Simulation summary

Fe₄YGe₂ (P4₂/mnm)
functional: DFT-r2SCAN
computed energy gap: 0.00 eV

Th3AuC (Cmcm)
functional: DFT-r2SCAN
computed energy gap: 0.00 eV

cubic antiperovskite BiSr₃N
functional: DFT-HSE06
computed energy gap: 0.94 eV
experimental value: band gap 0.89 eV (powder, diffuse reflectance)

InAsTe₃ (R3m)
functional: DFT-HSE06
computed energy gap: 0.09 eV

P₄ON₆ (Pnnm)
functional: DFT-HSE06
computed energy gap: 6.04 eV

Pt₃Sr₂Si₅ (Ibam)
functional: DFT-HSE06
computed energy gap: 0.00 eV

NiMg₃O₄ (Pm3̄m)
functional: r2SCAN+U
computed energy gap: 3.90 eV

Rh3In (Pm-3m)
functional: DFT-r2SCAN
computed energy gap: 0.00 eV

ordered CaSe₀.₂₅S₀.₇₅ (Pm3̄m)
functional: DFT-HSE06
computed energy gap: 3.29 eV

HfTl₂S₃ (P2₁/m)
functional: DFT-r2SCAN
computed energy gap: 1.25 eV

PdCo₃Te₈ (C2/m)
functional: r2SCAN+rVV10
computed energy gap: 0.00 eV

Mn2Pd3 (I4/mmm)
functional: DFT-r2SCAN
computed energy gap: 0.00 eV

Cs3InO3 (P21/c)
functional: GW (G0W0 from r2SCAN)
computed energy gap: 4.25 eV

V₃InO₈ (P1)
functional: r2SCAN+U
computed energy gap: 1.02 eV

Cu₁₅Y₃Gd₂Ba₁₀O₃₅ (P2/m)
functional: DFT-HSE06
computed energy gap: 0.00 eV

In₃ScS₆ (R3)
functional: r2SCANh
computed energy gap: 2.49 eV